We ran WC on tetragonal nickel digermanide (I4/mcm) and found that its volume is 14.3 Å³ per atom.

We ran DFT-r2SCAN on rhombohedral Mg4Rh3Ni (R-3m) and found that its volume is 14.5 Å³ per atom.

We ran r²SCAN+SOC on monoclinic Zr4SiGe7 (Cm) and found that its volume is 18.1 Å³ per atom.

When MgZr2Rh (P4mm) (+1% uniaxial strain along [110]) is calculated with MS-B86bl, the volume is 19.8 Å³ per atom.

When tetragonal ScRu2P2 (I4/mmm) is calculated with DFT-r2SCAN, the volume is 14.7 Å³ per atom.

We ran HSEsol on ScPdAg (Fmm2) and found that its volume is 17.2 Å³ per atom.

We ran DFT (LDA) on rhombohedral BaCaBiBr (R-3m) and found that its volume is 36.4 Å³ per atom.

When CdP2 (Pna21) (+2.4% biaxial strain in the (001) plane) is calculated with DFT-PBEsol, the volume is 23.3 Å³ per atom. When unstrained CdP2 (Pna21) is measured, the volume is 23.07 Å³/atom (diffraction).

When rhombohedral VRuCoSi3 (R3m) (at 3 GPa) is calculated with DFT-HSE06, the volume is 13.6 Å³ per atom.

When Cu2ScGaS4 (I-4) is calculated with DFT-r2SCAN, the volume is 19.7 Å³ per atom.

When orthorhombic tin (Pbam) is calculated with GFN1-xTB (tight binding), the volume is 35.8 Å³ per atom. When Sn (I41/amd) is measured, the volume is 27.06 Å³/atom (298 K, diffraction).

We ran DFT-HSE06 on cubic NbMn (Pm-3m) and found that its volume is 14.1 Å³ per atom.

We ran r²SCAN+SOC on monoclinic V6C5 (C2/m) and found that its volume is 9.7 Å³ per atom. Experiment gives V6C5 (P3112) a volume of 9.79 Å³/atom (diffraction).

We ran optB88-vdW on orthorhombic Ca4Au4AsP3 (Imm2) and found that its volume is 21.7 Å³ per atom.

When monoclinic RbAsS2 (Cc) is calculated with Hartree-Fock, the volume is 37.3 Å³ per atom.

When rhombohedral Ti3Co2PtGe3 (R32) is calculated with PET-OMat-S (machine-learned potential), the volume is 14.4 Å³ per atom.